1. Sc2Se (I4/mmm): PET-OMAD-S (machine-learned potential) lowest optical phonon at the zone centre (negative if imaginary) 109.4 cm⁻¹
2. NaCdIrH$_{6}$ (F$\bar{4}$3m, no. 216): HLE17 calculated band gap 4.34 eV
3. In4GeS3 (I4/mmm), +1% uniaxial strain along [100]: r²SCAN (remark: without LO-TO splitting) top optical phonon 214 cm⁻¹
4. Ti$_{2}$In (P6$_{3}$/mmc, no. 194): MS2 volume 18.1 Å³ per atom
5. Co2NiPt3Cu6 (C2/m): GGA-PBEsol bulk modulus 211 GPa
6. Ta4WV (P4/mmm): PET-OMat-S (machine-learned potential) shear modulus (Hill average) 36.36 GPa, Young's modulus (Hill average) 102.7 GPa, elastic constant C11 265.6 GPa, elastic constant C12 160.7 GPa, elastic constant C13 160.4 GPa, elastic constant C33 254.7 GPa
7. beta-ErH2 (Fm-3m), -1% biaxial strain parallel to (110): r²SCAN density of states within about 0.2 eV of the Fermi level 0.696 states/eV per atom, mean Fermi velocity 1.961 10⁵ m/s, spin polarisation near the Fermi level -69.44 %, largest spin moment on one atom 2.800 μB, energy relative to the unstrained cell -201.0 meV/atom, mean in-plane stress, positive in tension -1.202 GPa [measured: unstrained ErH2 (Fm-3m): ordered moment = 2.75 μB (powder, for Er, 166Er Mössbauer hyperfine field)]
8. Co$_{2}$PdPt$_{5}$ (I4/mmm, no. 139): GGA-PBEsol Poisson's ratio (Hill average) 0.323, longitudinal speed of sound in a polycrystal 4.706 km/s, transverse speed of sound in a polycrystal 2.406 km/s, elastic Debye temperature 333.1 K
9. Zr2CO (R-3m), at 4 GPa: GGA-PBEsol resistivity at 300 K 14.1 μΩ cm
10. LaSc$_{3}$N$_{4}$ (P$\bar{4}$3m, no. 215): r2SCAN-L volume 16.1 Å³ per atom
11. Sc$_{4}$Au$_{3}$Tl (R$\bar{3}$m, no. 166), P = 3 GPa: HISS lowest optical phonon at the zone centre (negative if imaginary) 18.93 cm⁻¹
12. SrLaAuSTe$_{2}$ (Cmcm, no. 63), +1.6% equibiaxial strain in (001): r²SCAN longest distance from Au to its first shell of neighbours 2.770 Å, strain normal to the (001) plane -0.952 %
13. RbPtO$_{6}$I (P312, no. 149), +1.6% equibiaxial strain in (11$\bar{2}$0): PET-OMat-S (machine-learned potential) volume 17.6 Å³ per atom
14. HfSn$_{3}$O$_{8}$ (P$\bar{4}$m2, no. 115), -1% [001] uniaxial strain: r²SCAN (remark: without LO-TO splitting) top optical phonon 756 cm⁻¹
15. TiOsCoGa (F$\bar{4}$3m, no. 216): vdW-DF3-opt2 elastic constant C44 116.8 GPa, Poisson's ratio (Hill average) 0.300, longitudinal speed of sound in a polycrystal 5.634 km/s, transverse speed of sound in a polycrystal 3.012 km/s, elastic Debye temperature 423.7 K
16. K$_{3}$VO$_{4}$ (I$\bar{4}$2m, no. 121), +1% equibiaxial strain in (001): LDA calculated band gap 3.48 eV